GGA-PBEsol predicts that TaHf4N5 in I4/mmm (remark: doubtful: it includes the strain energy of another functional's geometry) has an enthalpy of formation of -1.77 eV atom⁻¹. GGA-PBEsol predicts that Al4Cu3LiO8 in C2 has a V/N of 11.3 Å³/atom. rVV10 gives Sn3ZnO4 in P4mm (under 4.5 GPa) a V/N of 16.1 Å³/atom. r²SCAN gives SnGeSi2O8 in Imm2 a calculated band-gap energy of 3.41 eV. DFT-LDA predicts that 3R-InCuO2 ((10-10) biaxial strain, ε = +1%) has a wavenumber of the lowest-lying optical phonon at the Brillouin zone centre (negative if imaginary) of 118.6 cm⁻¹. In the lab, Si (Fd-3m) shows a shear modulus of 66.2 GPa, a Young's modulus of 169 GPa (diamond, 298 K, in the (111) plane), a C11 of 165.8 GPa (diamond cubic, single crystal, 298 K, p-type, 410 ohm cm), a C12 of 64 GPa (cubic, single crystal, 298 K) and a C44 of 80 GPa (single crystal, 300 K). PW91 predicts that diamond cubic Si in Fd-3m has a G_H of 62.72 GPa, a Young's modulus (Voigt–Reuss–Hill average) of 152.3 GPa, a C11 of 153.4 GPa, a C12 of 56.66 GPa and a C44 of 74.63 GPa. GGA-PBE predicts that ZnMgAl4O8 in F-43m ((111) biaxial strain, ε = +2%) has an effective mass of electrons of 0.34 m_e. HSE03 predicts that a 2D sheet of ZnSnPCl has a calculated band-gap energy of 0.75 eV. GGA-PBEsol gives Pb2SnS2Te in Immm (-1.5% biaxial strain in the (001) plane) a maximum first-shell bond length around tin of 2.979 Å and a perpendicular strain ε_⊥ along the (001) normal of 1.076 %. HSE06@PBE predicts that LaPbBaPO6 in F-43m ((001) biaxial strain, ε = +1%) has a calculated smallest valence-to-conduction band gap at the same k-point of 4.425 eV. HSE06@PBE predicts that NaAu3S2 in C2/m has a calculated band-gap energy of 1.80 eV. revPBE predicts that TaIr3 in Pm-3m (on the lattice of HfIr3) has a density of states N(E) averaged over approximately E_F ± 0.2 eV of 0.380 states/eV per atom and a Fermi velocity averaged over the Fermi surface of 5.819 10⁵ m/s. PET-OMat-S (machine-learned potential) gives Al6CuAuHf4 in C2/m ((001) biaxial strain, ε = +0.5%) an energy relative to the unstrained structure of 0.696 meV atom⁻¹ and a mean biaxial stress (tension positive) of 1.296 GPa. SCAN gives V3ZrN4 in R-3m (under 2 GPa) a calculated band-gap energy of 0.00 eV. rev-vdW-DF2 gives PtMoTe4 in P-6m2 (+2% biaxial strain in the (0001) plane) (remark: doubtful) an energy relative to the unstrained structure of 5.088 meV atom⁻¹. PET-OMat-S (machine-learned potential) gives Cd2GeSiO6 in R3 a V/N of 11.3 Å³/atom. Measurements on Nb0.5Mo0.5 (alloy, bcc, Im-3m) find a Debye temperature of 380 K (calorimetric). GGA-PBE gives NbMo in Pm-3m a Debye temperature (elastic) of 383.9 K. GGA-PBE gives IrVSb in Pbca an enthalpy of formation of -0.05 eV atom⁻¹. r²SCAN predicts that HgBaGeSe4 in Ama2 (strained +5.4% in shear between [001] and [010]) has a hole effective mass (harmonic mean over directions) of 0.789 m_e, an energy relative to the unstrained structure of 5.793 meV atom⁻¹ and a τ of 1.113 GPa. WC gives AlMn3C in Pm-3m (without spin polarization) a density of states N(E) averaged over approximately E_F ± 0.4 eV of 1.525 states/eV per atom and an energy referenced to the solution from a ferromagnetic initial guess of 124.7 meV per Mn atom. GGA-PBEsol predicts that YPtGa in P-62m has a V/N of 19.1 Å³/atom. Measurements on MoMgN2 (P63/mmc) find a volume of 9.68 Å³/atom (298 K, diffraction). PET-OMat-S (machine-learned potential) gives MoMgN2 in P6_3/mmc a V/N of 10.0 Å³/atom. GGA-PBE gives HfV3Si4 in Pmm2 a maximum first-shell bond length around vanadium of 3.161 Å. rSCAN gives Ni6PtMn in P4/mmm (under 20 GPa) a density of states N(E) averaged over approximately E_F ± 0.2 eV of 1.003 states/eV per atom, a near-E_F spin polarization of -64.78 % and a largest atomic spin magnetic moment of 3.521 μ_B.